Calculated properties

| formula | symmetry | case | experiment | functional | remark | result |
|---|---|---|---|---|---|---|
| LiNbO3-type ZnGeO3 | R3c, no. 161 | -0.8% (11-20) biaxial strain | - | DFT (PBEsol) | - | computed minimum direct energy gap 1.690 eV |
| UCu2P2 | P-3m1, no. 164 | - | ordered moment 2 μB (for U) | DFT (PBEsol) | - | DOS spin polarization near E_F 99.05 %; largest local magnetic moment (spin contribution) 1.716 μ_B |
| AuVF6 | R-3, no. 148 | uniaxial strain ε = +2% along [0001] | - | HSE06 hybrid DFT | - | computed minimum direct energy gap 2.037 eV; elastic strain energy 0.051 meV atom⁻¹; uniaxial stress (tension positive) 0.223 GPa |
| Cd2Hg2S3Te | Pmmm, no. 47 | - | - | SevenNet-l3i5 (machine-learned potential) | - | cell volume per atom 23 Å^3/atom |
| VPO5 | P42/mbc | +2% uniaxial strain along [001] | - | DFT (PBEsol) | - | CBM effective mass 2.57 mₑ |
| La2MoO6 | I-42m | at 3 GPa | - | DFT (PBEsol) | - | optical transition energy (median) 7.659 eV |
| VGaO3 | P63/mmc | - | - | r2SCAN meta-GGA | - | lattice constant a 3.175 Å; c 11.90 Å; ρ 5.390 g/cm^3; mean nearest-neighbor separation 1.952 Å |
| K2O8IBr | I-4m2 | - | - | TPSS | - | hole effective mass (harmonic mean over directions) 3.513 mₑ |
| HfCo2Al5 | I4/mmm, no. 139 | - | - | r2SCAN meta-GGA | doubtful: it includes the strain energy of another functional's geometry | formation energy -0.5 eV atom⁻¹ |
| CuNiAl12 | R-3 | - | - | BEEF-vdW | - | D(E) averaged from about 0.4 eV below to about 0.4 eV above E_F 0.394 states/eV per atom |
| Sr4Ag6AlGa | Fmm2, no. 42 | - | - | HSE06 hybrid DFT | - | computed VBM–CBM gap 0.0 eV |
| Nb2V3Mo | R-3m, no. 166 | -2% (0001) biaxial strain | - | r2SCAN+SOC | - | cell volume per atom 15 Å^3/atom |
| Re2MoTe6 | C2/m, no. 12 | at 6 GPa | - | r2SCAN+rVV10 | - | D(E) averaged from about 0.2 eV below to about 0.2 eV above E_F 0.458 states/eV per atom |
| Ba2MnSeO6 | P4/mmm, no. 123 | - | - | r2SCAN+rVV10 | not the ground state | cell volume per atom 13 Å^3/atom |
| Sr3Sc2O6 | I4/mmm, no. 139 | under +6.75% shear between [100] and [001] | - | EV93 | - | hole effective mass (harmonic mean over directions) 1.369 mₑ |
| Pt2AgNiSi4 | Pm | +1.5% biaxial strain in the (001) plane | - | SCAN | - | D(E) averaged from about 0.2 eV below to about 0.2 eV above E_F 0.319 states/eV per atom |